HSE06 run on tetragonal Y4CSn2 in I4/mmm, (100) surface, 7.1 Å film finished: calculated band gap E_g = 0.00 eV
HSE06 run on rhombohedral Mg2CdZn2Se5 in R3m, (11-20) surface, 4.1 Å film finished: calculated band gap E_g = 3.23 eV
r²SCAN run on cubic Cs2GeBr6 in Fm-3m, (110) surface, 15.1 Å film finished: calculated band gap E_g = 1.30 eV
B1WC run on Zn5Hg3Se4Te4 in Cm finished: calculated band gap E_g = 0.54 eV
r2SCAN+D3(BJ) run on monoclinic AsSeCl in C2/m, 2D sheet, 2 layers finished: calculated band gap E_g = 1.26 eV
HSE06@PBE run on Cd2SSe in P3m1, (11-20) surface, 8.4 Å film finished: calculated band gap E_g = 2.52 eV
r²SCAN run on TiV3 in Cmcm finished: calculated band gap E_g = 0.00 eV
TASK run on tetragonal CaMgP in I4/mmm, (100) surface, 6.1 Å film finished: calculated band gap E_g = 0.00 eV
HSE06 run on hexagonal Mg3Y3RhPd2 in P-62m finished: calculated band gap E_g = 0.00 eV
LDA run on rhombohedral CaUO4 in R-3m finished: calculated band gap E_g = 2.21 eV
LDA run on monoclinic ScInAl2N4 in C2/m, (010) surface, 7.6 Å film finished: calculated band gap E_g = 0.00 eV
PBEsol run on epsilon-Cu3Sn in Pmmn, (001) surface, 14.3 Å film finished: calculated band gap E_g = 0.00 eV [measured: bulk Cu3Sn (Cmcm): band gap = 0 eV (metallic, no gap)]
r²SCAN run on MgCuAs in P63mc (remark: doubtful: the gap is so narrow that the bands may be crossed or inverted) finished: calculated band gap E_g = 0.09 eV
r²SCAN run on orthorhombic Sc4O in Cmce finished: calculated band gap E_g = 0.00 eV
SOGGA run on hexagonal Sr2NiSi3 in P-62m finished: calculated band gap E_g = 0.00 eV
HSE06 run on rhombohedral BaSrZnAl in R3m, (11-20) surface, 6.7 Å film finished: calculated band gap E_g = 0.00 eV
LAK run on monoclinic Sn2GeSi in P2_1/m finished: calculated band gap E_g = 0.53 eV
r2SCAN+D3(BJ) run on hexagonal BaPdIn in P-62m, (10-10) surface, 13.4 Å film finished: calculated band gap E_g = 0.00 eV
HISS run on monoclinic Cu7Al3 in C2/m, (100) surface, 12.8 Å film finished: calculated band gap E_g = 0.00 eV
LDA run on monoclinic CuAgHgSnTe4 in C2 finished: calculated band gap E_g = 0.00 eV
PBEsol+DMFT run on Co3Ni in Pmmn, (100) surface, 6.0 Å film finished: calculated band gap E_g = 0.00 eV
GW (G0W0@HSE06) run on ZnSiAsP in I212121 finished: calculated band gap E_g = 2.00 eV
LDA run on hexagonal RuPt in P-6m2, (11-20) surface, 5.5 Å film finished: calculated band gap E_g = 0.00 eV
rMS-RPBEl run on hexagonal Mg4IrPtSi2 in P-6m2, (11-20) surface, 4.2 Å film finished: calculated band gap E_g = 0.00 eV